We ran r2SCAN+rVV10 on TlScCl₄ (No. 13) and found that its computed band gap is 3.62 eV.

We ran hybrid DFT (HSE06) on EuZrP₂ (No. 166) and found that its computed band gap is 0.00 eV.

When LiAc₃Ru₂O₉ (No. 164) is calculated with hybrid DFT (HSE06), the computed band gap is 0.60 eV.

When La₆ScTe₈ (No. 148) is calculated with hybrid DFT (HSE06), the computed band gap is 0.00 eV.

When Bi2RhS4Cl (C2/m) is calculated with r2SCAN+rVV10, the computed band gap is 0.65 eV.

We ran hybrid DFT (HSE06) on K2PtTe2 (Immm) and found that its computed band gap is 1.52 eV.

When Cs4MnF6 (R-3c) is calculated with hybrid DFT (HSE06), the computed band gap is 4.54 eV.

When Rb2LiAmCl6 (Fm-3m) is calculated with r2SCAN+rVV10, the computed band gap is 0.57 eV.

We ran hybrid DFT (HSE06) on Cs₂NaBiCl₆ (No. 148) and found that its computed band gap is 4.70 eV. When Cs2NaBiCl6 (Fm-3m) is measured, the optical gap is 3.1 eV (powder, diffuse reflectance).

We ran hybrid DFT (HSE06) on Ru₆ZnSi₅ (No. 71) and found that its computed band gap is 0.00 eV.

We ran hybrid DFT (HSE06) on Rh₂FeSi (No. 123) and found that its computed band gap is 0.00 eV.

We ran DFT (r2SCAN) on AgNiSe₂ (No. 194) and found that its computed band gap is 0.00 eV.